When LaTaN₂O (Fmmm) ((001) in-plane biaxial strain of -1.5%) is calculated with DFT-HSE06, the lattice parameter along the a axis is 7.768 Å, the lattice parameter b is 7.882 Å, the cell length c is 8.316 Å, the mass per unit volume is 9.493 g/cc, the mean nearest-neighbour distance is 2.127 Å and the distance from tantalum to the closest atom in its first coordination shell is 2.009 Å.

When Ti₂Pt₂SiGe (P2₁/m) (8 GPa) is calculated with DFT-r2SCAN, the lattice parameter along the a axis is 6.289 Å, the lattice parameter b is 3.780 Å, the cell length c is 7.369 Å, the mass per unit volume is 11.12 g/cc, the mean nearest-neighbour distance is 2.452 Å and the mean Pt-site bond distance (CN = 12) is 2.747 Å.

We ran DFT-r2SCAN on In₂AlSe₄ (I-42m) and found that its lattice parameter along the a axis is 6.459 Å, its cell length c is 9.933 Å, its mass per unit volume is 4.589 g/cc and its mean nearest-neighbour distance is 2.482 Å.

When InGa2Sc3N6 (Amm2) (+2% biaxial strain in the (001) plane) is calculated with DFT-r2SCAN, the lattice parameter along the a axis is 4.658 Å, the lattice parameter b is 3.665 Å, the cell length c is 18.45 Å, the mass per unit volume is 4.989 g/cc, the mean nearest-neighbour distance is 2.048 Å and the distance from nitrogen to the closest atom in its first coordination shell is 1.965 Å.

When unstrained WS2 (C7, P63/mmc) is measured, the density is 7.5 g/cm³. When WS2 (P-6m2) (-0.75% biaxial strain in the (0001) plane) is calculated with HSE06+D3, the lattice parameter along the a axis is 3.120 Å, the cell length c is 19.44 Å, the mass per unit volume is 7.540 g/cc, the mean nearest-neighbour distance is 2.386 Å, the distance from tungsten to the closest atom in its first coordination shell is 2.386 Å and the longest W–neighbour distance in the first coordination sphere is 2.386 Å.

When Zr₂WReS₈ (Pmm2) is calculated with r²SCAN+rVV10, the lattice parameter along the a axis is 3.315 Å, the lattice parameter b is 12.33 Å, the cell length c is 5.863 Å, the mass per unit volume is 5.606 g/cc, the mean nearest-neighbour distance is 2.436 Å and the distance from rhenium to the closest atom in its first coordination shell is 2.408 Å.

Measurements on unstrained La6UO12 (R-3) find a = 10.468, c = 9.982 Å (diffraction). We ran DFT-r2SCAN on La6UO12 (R-3) (+1.5% biaxial strain in the (0001) plane) and found that its lattice parameter along the a axis is 10.63 Å, its cell length c is 9.880 Å, its mass per unit volume is 6.504 g/cc, its mean nearest-neighbour distance is 2.279 Å, its distance from lanthanum to the closest atom in its first coordination shell is 2.381 Å and its longest La–neighbour distance in the first coordination sphere is 2.847 Å.

When MnAuSe₄ (P2/m) (ferromagnetic alignment) is calculated with DFT-PBEsol, the lattice parameter along the a axis is 4.896 Å, the lattice parameter b is 3.622 Å, the cell length c is 7.020 Å, the mass per unit volume is 7.576 g/cc and the mean nearest-neighbour distance is 2.431 Å.

When PbCdSe₂ (P6₃mc) is calculated with DFT-r2SCAN, the lattice parameter along the a axis is 4.247 Å, the cell length c is 15.65 Å, the mass per unit volume is 6.490 g/cc, the mean nearest-neighbour distance is 2.722 Å, the distance from cadmium to the closest atom in its first coordination shell is 2.666 Å and the longest Cd–neighbour distance in the first coordination sphere is 2.670 Å.

We ran DFT-r2SCAN on Ca₃Au₂Zn₂Sb₄ (P-3m1) and found that its lattice parameter along the a axis is 4.588 Å, its cell length c is 15.57 Å, its mass per unit volume is 6.622 g/cc, its mean nearest-neighbour distance is 2.857 Å, its distance from antimony to the closest atom in its first coordination shell is 2.664 Å and its longest Sb–neighbour distance in the first coordination sphere is 2.771 Å.

When VRh (Cmmm) is calculated with DFT-r2SCAN, the lattice parameter along the a axis is 5.738 Å, the lattice parameter b is 6.701 Å, the cell length c is 2.794 Å, the mass per unit volume is 9.511 g/cc, the mean nearest-neighbour distance is 2.486 Å and the distance from rhodium to the closest atom in its first coordination shell is 2.633 Å.

We ran DFT-PBEsol on Gd₄MnFe₃Si₄ (I-42m) and found that its lattice parameter along the a axis is 5.666 Å, its cell length c is 13.09 Å, its mass per unit volume is 7.614 g/cc and its mean nearest-neighbour distance is 2.501 Å.

We ran DFT-r2SCAN on Sn₄GeSi₃ (P3m1) and found that its lattice parameter along the a axis is 4.212 Å, its cell length c is 14.27 Å, its mass per unit volume is 4.784 g/cc and its mean nearest-neighbour distance is 2.568 Å.

When Nb₃Ni₄ (I4/mmm) ((110) in-plane biaxial strain of -0.75%) is calculated with DFT-r2SCAN, the lattice parameter along the a axis is 3.153 Å, the cell length c is 19.23 Å, the mass per unit volume is 8.920 g/cc, the mean nearest-neighbour distance is 2.563 Å, the distance from niobium to the closest atom in its first coordination shell is 2.559 Å and the longest Nb–neighbour distance in the first coordination sphere is 3.153 Å.

When unstrained NbGe2 (CrSi2 type, P6222) is measured, the density is 8.2 g/cm³ (x-ray density). We ran DFT-r2SCAN on NbGe₂ (I4/mmm) ((001) in-plane biaxial strain of +1.5%) and found that its lattice parameter along the a axis is 3.438 Å, its cell length c is 8.452 Å, its mass per unit volume is 7.919 g/cc, its mean nearest-neighbour distance is 2.767 Å, its distance from germanium to the closest atom in its first coordination shell is 2.753 Å and its longest Ge–neighbour distance in the first coordination sphere is 2.849 Å.

When a nanosheet of CdSn₅O₆ is calculated with DFT-r2SCAN, the lattice parameter along the a axis is 4.136 Å, the lattice parameter b is 10.72 Å, the mean nearest-neighbour distance is 2.164 Å and the thickness excluding van der Waals radii is 2.373 Å.

As measured, C5H8F4N2O (C2/c) has a = 10.33, b = 10.607, c = 6.864 Å (93 K, on the paper's own axes). We ran r²SCAN+D3(BJ) on C₅H₈F₄N₂O (C2/c) (1 GPa) and found that its lattice parameter along the a axis is 9.874 Å, its lattice parameter b is 10.40 Å, its cell length c is 6.643 Å, its mass per unit volume is 1.914 g/cc, its mean nearest-neighbour distance is 1.227 Å and its distance from carbon to the closest atom in its first coordination shell is 1.089 Å.

When MgTl₂CdF₆ (P4/mmm) (3 GPa) is calculated with DFT-HSE06, the lattice parameter along the a axis is 4.258 Å, the cell length c is 8.410 Å, the mass per unit volume is 7.181 g/cc, the mean nearest-neighbour distance is 2.225 Å, the distance from fluorine to the closest atom in its first coordination shell is 1.917 Å and the longest F–neighbour distance in the first coordination sphere is 2.129 Å.

When CsNaZnS₂ (C2/c) (ε_[100] = -3%, uniaxial) is calculated with DFT-HSE06, the lattice parameter along the a axis is 7.616 Å, the lattice parameter b is 12.42 Å, the cell length c is 6.388 Å, the mass per unit volume is 3.574 g/cc, the mean nearest-neighbour distance is 2.668 Å and the distance from sulfur to the closest atom in its first coordination shell is 2.363 Å.

When Ba₃Sn₂O₇ (Cmmm) is calculated with DFT-HSE06, the lattice parameter along the a axis is 4.136 Å, the lattice parameter b is 22.89 Å, the cell length c is 4.074 Å, the mass per unit volume is 6.558 g/cc, the mean nearest-neighbour distance is 2.248 Å and the distance from barium to the closest atom in its first coordination shell is 2.814 Å.

When Cs₂Co₂Si₂O₇ (Pnn2) is calculated with PBE+U, the lattice parameter along the a axis is 5.564 Å, the lattice parameter b is 8.842 Å and the cell length c is 9.921 Å.

We ran DFT-HSE06 on Pb₅SSe₄ (C2/m) ((001) in-plane biaxial strain of +2%) and found that its lattice parameter along the a axis is 14.66 Å, its lattice parameter b is 4.419 Å, its cell length c is 10.48 Å, its mass per unit volume is 7.782 g/cc, its mean nearest-neighbour distance is 3.051 Å and its distance from sulfur to the closest atom in its first coordination shell is 3.010 Å.

When As4S3 (Pnma) is measured, a = 11.21, b = 9.9, c = 6.58 Å (diffraction, on the paper's own axes). When As4S3 (α-dimorphite, Pnma) at ambient pressure is measured, the density is 3.55 g/cm³ (directly measured density). When dimorphite (As₄S₃) (0.5 GPa) is calculated with HSE06+D3, the lattice parameter along the a axis is 9.171 Å, the lattice parameter b is 7.892 Å, the cell length c is 10.38 Å, the mass per unit volume is 3.502 g/cc, the mean nearest-neighbour distance is 2.213 Å and the distance from sulfur to the closest atom in its first coordination shell is 2.209 Å.

We ran DFT-r2SCAN on Au₃Cu (Pmmn) and found that its lattice parameter along the a axis is 4.692 Å, its lattice parameter b is 5.593 Å, its cell length c is 4.932 Å, its mass per unit volume is 16.79 g/cc, its mean nearest-neighbour distance is 2.786 Å and its shortest Au–X distance (X any atom) is 2.780 Å.